At the N12 level, orthorhombic zinc orthovanadate [#64] shows a heat of formation of -1.90 eV per atom.
At the r2SCAN level, tetragonal Zn₄Co₃Rh [#123] (lattice fixed to that of RhPt₃Zn₄) (remark: doubtful) shows a wavenumber of the lowest-lying optical phonon at the Brillouin zone centre (negative if imaginary) of -159.7 cm^-1.
At the r2SCAN level, tetragonal GaAlSc [#139] shows a phonon contribution to the basal-plane electrical resistivity at 300 K of 17.75 micro-ohm cm, a phonon contribution to the c-axis resistivity at 300 K of 20.30 micro-ohm cm, an electron-phonon coupling strength λ of 0.301 and an electronic mean free path at T = 300 K of 8.360 nm.
According to r2SCAN, Zn6S5Se [P31m] has a calculated density of 4.351 g cm⁻³, a mean distance to the closest neighbouring atom of 2.342 Å, an a of 6.647 Å, a lattice parameter c of 6.298 Å and a Zn-site bond length averaged over the 4 nearest neighbours of 2.355 Å.
According to r2SCAN, orthorhombic dihafnium nitride [#58] has an average DOS within approximately ±0.2 eV of the Fermi level of 0.389 states/eV per atom.
At the PBEsol+SOC level, Mg2EuAs2 [P-3m1] (-0.5% biaxial strain in the (0001) plane) shows an average DOS within approximately ±0.2 eV of the Fermi level of 1.025 states/eV per atom, a max. atomic spin moment ms of 6.535 Bohr magnetons and a largest single-atom μ_orb (magnitude) of 0.300 Bohr magnetons.
According to MACE-MPA-0 (machine-learned potential), NaH2N [C2] has a cell volume per atom of 11.4 Å^3/atom. In the lab, NaH2N (Fddd) shows a volume of 11.79 Å³/atom (diffraction).
At the r²SCAN+rVV10 level, rhombohedral Mo₃CrNb₂ [#166] shows a cell volume per atom of 16.2 Å^3/atom.
At the PBEsol level, ZrSi2-type hafnium digermanide shows a cell volume per atom of 17.4 Å^3/atom. Measurements on HfGe2 (Cmcm) find a volume of 18.03 Å³/atom (diffraction).
At the r2SCAN level, Ruddlesden-Popper Ba2SnO4 [I4/mmm] (+1.5% uniaxial strain along [100]) shows a cell volume per atom of 16.6 Å^3/atom. In the lab, unstrained Ba2SnO4 (I4/mmm) shows a volume of 16.17 Å³/atom (diffraction).
According to PBEsol, InGa2Al2N5 [Imm2] has a θD from elastic constants of 620.0 K.
According to HSE06, orthorhombic Pt₆Rh₄NdLa [#71] has a calculated band gap of 0.00 eV.
At the PBEsol level, monoclinic Zn₇Se₂Te₅ [#12] shows a Zn-site bond length averaged over the 6 nearest neighbours of 2.901 Å.
According to PBEsol, Pt2MgGa [P4/mmm] has an elastic stiffness constant C33 of 214.8 GPa, an elastic stiffness constant C44 of 74.20 GPa, a Hill-averaged Poisson ratio of 0.337, an isotropic aggregate VP of 4.225 km/s, a transverse sound velocity vt of the polycrystalline aggregate of 2.096 km/s and a θD from elastic constants of 283.9 K.
At the PBEsol level, rhombohedral Mg₇S₃SeTe₃ [#160] shows an electron band mass of 0.23 m0.
At the GFN1-xTB (tight binding) level, cubic Cu₇Pd [#225] shows an incompressibility of 83 GPa.